{"formula": "Sc3B5P8", "sg": "Pm", "xc": "DFT (PBEsol)", "density [g/cm³]": 3.166, "mean distance to the nearest neighbour [Å]": 2.047, "lattice constant a [Å]": 5.399, "lattice constant b [Å]": 3.218, "lattice constant c [Å]": 13.34, "β of the conventional cell [°]": 98.82}
{"formula": "Cd2ZnS2Se", "sg": "I-4m2", "case": "(100) surface, 6.1 Å film", "xc": "HSE06@PBE", "ionization potential [eV]": 6.23}
{"formula": "NaHS", "sg": "P21/m", "case": "(110) face, 8.7 Å film", "xc": "r2SCAN meta-GGA", "electron affinity [eV]": 1.35}
{"formula": "Al6PN2As3", "sg": "P31m", "case": "neutral nitrogen vacancy defect, 36-atom cell, from the pure elements", "xc": "DFT (PBE)", "defect formation energy [eV]": 3.18}
{"formula": "HfTiO4", "sg": "C2/m", "case": "(100) surface, 5.1 Å film", "xc": "DFT (PBEsol)", "mean distance to the nearest neighbour [Å]": 1.939, "distance between the film's outermost nuclei [Å]": 3.449, "shortest distance between two atoms [Å]": 1.876}
{"formula": "AgAlTe2", "sg": "I-42d", "case": "indium dopant on an aluminum site, 1 in 10", "xc": "PBE0", "theoretical widest gap near the Fermi level [eV]": 2.639, "theoretical gap between filled and empty levels [eV]": 2.639, "lab value": "undoped AgAlTe2 (I-42d): band gap 2.3 eV"}
{"formula": "RuNiAgAl2", "sg": "I4mm", "case": "neutral Al-on-Ru antisite, 25-atom cell, from the pure elements", "xc": "r2SCAN meta-GGA", "remark": "doubtful: it includes the strain energy of another functional's geometry", "defect formation energy [eV]": -0.32}
{"formula": "VCoSi", "sg": "Pnma", "case": "(100) face, 8.9 Å film", "xc": "DFT (PBE)", "work function [eV]": 4.81}
{"formula": "SrCeO3", "sg": "P3m1", "xc": "DFT (PBE)", "volume [Å³ per atom]": 15.7}
{"formula": "Al2S3", "sg": "R-3c", "case": "(0001) face, 5.4 Å film", "xc": "DFT (PBEsol)", "surface energy [J/m²]": 0.55}
{"formula": "beta-Si3N4", "case": "oxygen dopant on a nitrogen site (site 2 of 2), 1 in 16", "xc": "DFT (PBEsol)", "remark": "doubtful", "net spin moment of the cell [μB]": 0.098, "largest spin moment on one atom [μB]": 0.009}
{"formula": "MgLiSn", "sg": "F-43m", "case": "(110) surface, 4.5 Å film", "xc": "DFT (PBEsol)", "mean distance to the nearest neighbour [Å]": 2.836, "distance between the film's outermost nuclei [Å]": 3.457, "shortest distance between two atoms [Å]": 2.833}